Calculated properties

compound; space group; system; theory; remark; theoretical smallest direct gap [eV]; experiment
Hf3TiO8; Amm2; -; DFT (PBE); -; 2.925; -
trigonal Cd6SeSTe4; P3; -; HSE06@PBE; -; 1.090; -
cubic SrTiO3; Pm-3m; +0.75% biaxial strain in the (001) plane; HSE06 hybrid DFT; -; 3.670; unstrained SrTiO3 (cubic perovskite, Pm-3m): smallest direct gap 3.75 eV (Γ-Γ)
trigonal MgCdZnS3; P3m1; -; HSE03; -; 2.195; -
orthorhombic titanium(IV) oxide (TiO2); Pnma; +1.5% shear, axes [100] and [010]; DFT (PBEsol); -; 3.277; unstrained TiO2 (anatase, I41/amd): smallest direct gap 3.98 eV (experiment quoted from earlier work)
orthorhombic YOH; Fddd; -; r²SCAN+rVV10; -; 2.991; -
K2NaNb3Se9; P3m1; -; PBEsol0; -; 1.546; -
rhombohedral InSbSe3; R3m; -; PBE+D3(BJ); -; 0.534; InSbSe3 (Pnma): band gap 0.92 eV (optical measurement)
diantimony triselenide (Sb2Se3); -; 2D sheet; LAK; -; 1.262; -
monoclinic ordered Ge0.4Si0.6; C2/m; under biaxial strain of +2.4% in the (001) plane; DFT (PBEsol); doubtful: the gap is so narrow that the bands may be crossed or inverted; 0.535; -
zinc-blende cadmium(II) selenide; -; -; GW (G₀W₀@PBE); -; 1.341; band gap 1.7 eV (sphalerite, 300 K, direct)
tetragonal ZrSi2N4; I-42d; -; DFT (PBEsol); -; 3.108; -
orthorhombic barium zinc oxysulfide (BaZnOS); Cmcm; -1% [100] uniaxial strain; r2SCAN meta-GGA; -; 3.025; -
rhombohedral ordered In0.5Ga0.5N; R3m; under biaxial strain of +1.5% in the (0001) plane; DFT (PBEsol); -; 0.166; In0.5Ga0.5N (alloy, wurtzite, P63mc): band gap 1.75 eV (film, 295 K, optical absorption)
cubic dilithium oxide (Li2O); Fm-3m; under 4 GPa pressure; HSE06@PBE; -; 7.487; -
CuAu-ordered Ga0.5Al0.5N; -; -; DFT-LDA; -; 3.025; -
trigonal AgCuBr2; P3m1; +1.5% equibiaxial strain in (0001), other strain components zero; GFN1-xTB (tight binding); -; 2.127; -
monoclinic ordered Hf0.5Zr0.5S2; P2/m; under biaxial strain of +1% in the (100) plane; WC; -; 0.847; -
GeTiO4; Pmn21; -; r2SCAN meta-GGA; -; 2.069; -
tetragonal Al7As6Sb; I-4m2; with the lattice vectors of Ga7As6Sb; r2SCAN meta-GGA; -; 1.442; -
trigonal CaZn2P2; P-3m1; under biaxial strain of +1.5% in the (11-20) plane; GLLB-SC; -; 1.579; -
Cu2InGaTe4; I-4; -; rSCAN; -; 0.635; Cu2InGaTe4 (alloy, I-42d): band gap 1.27 eV (film, optical absorption)
SnScSbTe4; -; sheet; DFT (PBE); -; 0.609; -
monoclinic ZnSiSe3; Cm; -; HSE06@PBE; -; 1.210; -